[HSE06@PBE] MgSiN2 (R3m): calculated band gap = 2.85 eV [experiment: MgSiN2 (Pna21): band gap 5.6 eV (X-ray emission and absorption)]
[HSE06@PBE] BiSbSeTe2 (Cm): calculated band gap = 0.24 eV
[r2SCAN+rVV10] ZnSn3O4 (P4mm): calculated band gap = 1.31 eV
[HSE06 hybrid DFT] Nb4S5Te3 (Cm): calculated band gap = 0.00 eV
[HSE03] C2Si (P3m1), (11-20) face, 8.8 Å film: calculated band gap = 0.34 eV
[DFT (PBEsol)] KNiS2 (C2/c): calculated band gap = 0.00 eV
[r2SCAN+rVV10] GaBNAs (P3m1): calculated band gap = 0.00 eV
[DFT (PBEsol)] AgCuAs2S2 (Pmn21), (100) face, 5.7 Å film: calculated band gap = 1.01 eV
[PBE+D3(BJ)] NaLi5CdCl8 (Immm): calculated band gap = 4.18 eV
[HSE06 hybrid DFT] BVS4 (I-4), (100) face, 5.0 Å film: calculated band gap = 1.63 eV
[DFT (PBE)] WC-type MoC, (11-20) face, 7.3 Å film: calculated band gap = 0.00 eV [experiment: bulk MoC (NaCl type, Fm-3m): band gap 0 eV (a metal, no gap)]
[HSE06@PBE] NaBiS2 (R-3m), (11-20) face, 8.0 Å film: calculated band gap = 2.51 eV [experiment: NaBiS2 (alloy, Fm-3m): band gap 1.4 eV (nanostructure, optical absorption)]
[DFT-LDA] anhydrite (CaSO4) (Cmcm): calculated band gap = 5.97 eV
[HSE06@PBE] orthorhombic ZnSb (Pbca), (010) surface, 3.9 Å film (remark: doubtful): calculated band gap = 1.41 eV [experiment: bulk ZnSb (orthorhombic, Pbca): band gap 0.5 eV (indirect)]
[PBE+rVV10L] zinc-blende BP: calculated band gap = 1.20 eV [experiment: band gap 2.0 eV (zinc blende)]
[DFT-LDA] NiSi2 (Fm-3m), (110) face, 3.8 Å film: calculated band gap = 0.00 eV
[DFT (PBE)] InGaAl2N4 (Cm), (010) face, 8.1 Å film: calculated band gap = 1.36 eV
[r2SCAN meta-GGA] GaAlSb2 (R3m): calculated band gap = 0.51 eV
[HSE06@PBE] CdIn2Se4 (P-42m): calculated band gap = 1.70 eV [experiment: band gap 1.55 eV (photocurrent spectral response in a photoelectrochemical cell)]
[r2SCAN+rVV10] TaSnS3Se (Pm), isolated sheet, 2 layers: calculated band gap = 0.00 eV
[HSE06 hybrid DFT] ZrTiS6, sheet: calculated band gap = 1.51 eV
[HSE06@PBE] zinc-blende CdS, (110) face, 6.2 Å film: calculated band gap = 2.67 eV [experiment: bulk CdS (sphalerite, F-43m): band gap 2.42 eV (298 K)]
[rev-vdW-DF2] PtCoO2 delafossite, (11-20) face, 4.3 Å film: calculated band gap = 0.00 eV [experiment: bulk PtCoO2 (delafossite 3R, R-3m): band gap 0 eV (metallic, no gap)]
[HSE06@PBE] PbSnS2 (Amm2), (010) face, 8.1 Å film: calculated band gap = 1.72 eV [experiment: bulk PbSnS2 (Pnma): optical gap 1.05 eV]